Cs$_2$TaBrCl$_3$I$_2$ in No. 42
functional: DFT-PBEsol
remark: doubtful: a missing or small moment may come from starting with too little spin, or none
density of states N(E) averaged over approximately E$_F$ ± 0.4 eV: 0.757 states/eV per atom

hafnium zirconium cobalt silicide (Hf$_2$ZrCo$_2$Si$_3$) in No. 63
functional: HSE12
density of states N(E) averaged over approximately E$_F$ ± 0.4 eV: 0.406 states/eV per atom

lanthanum ruthenium silicide (La$_2$Ru$_5$Si$_4$) in No. 69
functional: SG4
density of states N(E) averaged over approximately E$_F$ ± 0.4 eV: 0.380 states/eV per atom

C11b MoGe$_2$, substitutional Cd impurity at the Mo site (Cd$_{\mathrm{Mo}}$), 1/9 substitution
functional: r2SCAN+rVV10
density of states N(E) averaged over approximately E$_F$ ± 0.4 eV: 0.248 states/eV per atom

Sc-Pd-In compound ScPd$_5$In$_4$ in No. 123
functional: DFT-r2SCAN
density of states N(E) averaged over approximately E$_F$ ± 0.4 eV: 0.371 states/eV per atom

B20 FeGe in No. 198
functional: r2SCAN+rVV10
density of states N(E) averaged over approximately E$_F$ ± 0.4 eV: 0.632 states/eV per atom
spin polarization near the Fermi level: -44.65 %
largest atomic spin magnetic moment: 2.271 μB
measured: ordered moment 1 μB (for Fe)

ordered Zr$_{0.5}$Ti$_{0.5}$N in No. 141, neutral Zr-on-Ti antisite defect (Zr$_{\mathrm{Ti}}$), 32 atoms/cell
functional: MS-B86bl
density of states N(E) averaged over approximately E$_F$ ± 0.4 eV: 0.398 states/eV per atom

hafnium zirconium nitride (Hf$_5$ZrN$_6$) in No. 174
functional: DFT-PBEsol
density of states N(E) averaged over approximately E$_F$ ± 0.4 eV: 0.540 states/eV per atom
mixing enthalpy with respect to P-62m ZrN and P-62m HfN: 6.536 meV/atom

4H hexagonal Ag
functional: DFT-r2SCAN
density of states N(E) averaged over approximately E$_F$ ± 0.4 eV: 0.247 states/eV per atom

GeSb$_2$Te$_4$ in No. 166, ε$_{biaxial}$ = +1.5%, strain plane (0001) in the ordered-cell basis
functional: DFT (LDA)
density of states N(E) averaged over approximately E$_F$ ± 0.4 eV: 0.447 states/eV per atom

yttrium tantalum carbide (Y$_2$Ta$_2$C$_3$) in No. 2, neutral C monovacancy (V$_{\mathrm{C}}$) (next to 2 Ta), 35 atoms/cell
functional: DFT-r2SCAN
density of states N(E) averaged over approximately E$_F$ ± 0.4 eV: 0.460 states/eV per atom

Hf$_2$InC MAX phase in No. 194
functional: DFT (LDA)
density of states N(E) averaged over approximately E$_F$ ± 0.4 eV: 0.281 states/eV per atom

hafnium niobium nickel silicide (HfNbNiSi$_2$) in No. 12
functional: r2SCAN+SOC
density of states N(E) averaged over approximately E$_F$ ± 0.4 eV: 0.477 states/eV per atom

Ti-Zn-Sn compound Ti$_2$ZnSn in No. 123, neutral Zn monovacancy (V$_{\mathrm{Zn}}$), 32 atoms/cell
functional: optPBE-vdW
density of states N(E) averaged over approximately E$_F$ ± 0.4 eV: 0.878 states/eV per atom

Ti3Nb13 in Amm2, Hf substituting for Ti (next to 12 Nb and 2 Ti), 1 in 6
functional: DFT-HSE06
density of states N(E) averaged over approximately E$_F$ ± 0.4 eV: 1.155 states/eV per atom

TiNb14Al in P4/mmm, neutral Nb vacancy (site 4 of 5), 32-atom cell
functional: DFT-r2SCAN
density of states N(E) averaged over approximately E$_F$ ± 0.4 eV: 1.044 states/eV per atom